Simulation summary

1. 2H-GaSb, +2% biaxial strain in the (10-10) plane: PBEsol volume 29.3 Å³/atom
2. VPtTe$_{4}$ [P2/m]: PBE+D3(BJ) E$_{f}$ -0.27 eV atom⁻¹
3. γ-Nb$_{4}$N$_{3}$ [I4/mmm], +0.75% biaxial strain in the (110) plane: PBE lattice constant a 4.404 angstrom, lattice parameter c 8.716 angstrom, theoretical density 8.127 g/cm^3, average nearest-neighbour interatomic distance 2.189 angstrom, shortest N nearest-neighbour distance 2.179 angstrom, longest N bond length in the first coordination shell 2.207 angstrom [experimental value: unstrained Nb4N3 (γ, I4/mmm): a = 4.386, c = 8.683 Å; unstrained NbN0.75 (alloy, γ, I4/mmm): density 8.32 g/cm³ (pycnometric)]
4. WTe$_{2}$, 2D sheet, +2% uniaxial strain in its plane, at right angles to a shortest lattice vector: WC work function 4.42 eV
5. ordered Cd$_{0.5}$Zn$_{0.5}$S$_{0.5}$Se$_{0.5}$ [P3m1]: Stillinger-Weber (force field) lowest ω$_{opt}$(Γ) (< 0 if imaginary) 93.67 cm-1
6. CdCl$_{2}$ [R-3m], +3% biaxial strain in the (0001) plane: HSE06@PBE calculated E$_{g}$ (direct) 4.550 eV [experimental value: unstrained CdCl2 (R-3m): band gap 6.4 eV (single crystal, near-normal-incidence reflectance)]
7. 6H-CdI$_{2}$ [P3m1]: LDA (VWN) energy relative to the R-3m phase 0.00 meV per atom
8. Hf3ZrO8 [P1], +1.5% shear strain between [010] and [001]: PBEsol average nearest-neighbour interatomic distance 2.069 angstrom, shortest Zr nearest-neighbour distance 2.051 angstrom, longest Zr bond length in the first coordination shell 2.265 angstrom